DFT results

Within PBEsol, a freestanding sheet of MoTeSe is found to have a workfunction of 4.34 eV.
indium gallium aluminum nitride (InGaAlN$_3$) (P3m1, No. 156) (uniaxial [0001] strain of +2.4%) was studied in MACE-MPA-0 (machine-learned potential), where its energy difference ΔE with respect to the unstrained lattice equals 6.983 meV atom⁻¹ and its tension-positive uniaxial stress equals 7.166 GPa.
Within AM05, WGe$_2$SiO$_8$ (P3m1, No. 156) is found to have a mean atomic volume of 22.6 Å3/atom.
indium nitride (InN) (-3% biaxial strain parallel to (10$\bar{1}$0), zero out-of-plane strain) was studied in PET-OMat-S (machine-learned potential), where its frequency of the lowest Γ-point optical mode (negative values denote imaginary frequencies) equals 84.52 cm^-1.
Within SevenNet-0 (machine-learned potential), indium gallium aluminum oxide (In$_2$GaAlO$_6$) (P$\bar{6}$m2, No. 187) is found to have a frequency of the lowest Γ-point optical mode (negative values denote imaginary frequencies) of 82.70 cm^-1.
iridium platinum oxide (IrPtO$_4$) (Cmmm, No. 65) (uniaxial [100] strain of -1%) was studied in MACE-MPA-0 (machine-learned potential), where its energy difference ΔE with respect to the unstrained lattice equals 1.014 meV atom⁻¹ and its tension-positive uniaxial stress equals -2.930 GPa.
Within PBE, Al$_2$SiO$_5$ (Cmcm, No. 63) (remark: doubtful: it includes the strain energy of another functional's geometry) is found to have an enthalpy of formation of -2.75 eV/atom. In the lab, Al2SiO5 (sillimanite, Pnma) shows a formation enthalpy of -2589.1 kJ/mol (298 K).
Within SevenNet-0 (machine-learned potential), bismuth indium gallium sulfide (BiIn$_2$GaS$_6$) (R3, No. 146) is found to have an enthalpy of formation of -0.44 eV/atom.
Within LDA, ScHO$_2$ (Cmc2$_1$, No. 36) is found to have a calculated bandgap energy of 4.42 eV.
Within r²SCAN+SOC, Pb$_4$Bi$_2$PN (Amm2, No. 38) is found to have a D(E) averaged from about 0.2 eV below to about 0.2 eV above E$_F$ of 0.455 states/eV per atom.
Al2 Lu1 O6 Y1 (I-42m) was studied in PBEsol, where its hole conductivity effective mass (directional harmonic mean) equals 0.996 m_0.
Within PBE, intermetallic YVFe$_{11}$ (Imm2, No. 44) is found to have a mean atomic volume of 12.8 Å3/atom.
ZrNbCl6 (Fm-3m) was studied in LDA (VWN), where its calculated bandgap energy equals 0.00 eV.
ScAlO3 (C2/m) (-2.25% biaxial strain in the (001) plane) was studied in PBE, where its mean atomic volume equals 10.3 Å3/atom. In the lab, unstrained ScAlO3 (Pnma) shows a volume of 9.30 Å³/atom (diffraction).
Within LDA, Zn4Ta2O9 (P-3c1) (+3% biaxial strain in the (10-10) plane) is found to have an average in-plane stress (tensile positive) of 7.531 GPa.
A sheet of WMoS4 (+1% uniaxial strain in its plane, at right angles to a shortest lattice vector) was studied in PBEsol, where its energy difference ΔE with respect to the unstrained lattice equals 1.150 meV atom⁻¹ and its uniaxial membrane stress (negative in compression) equals 1.346 N/m.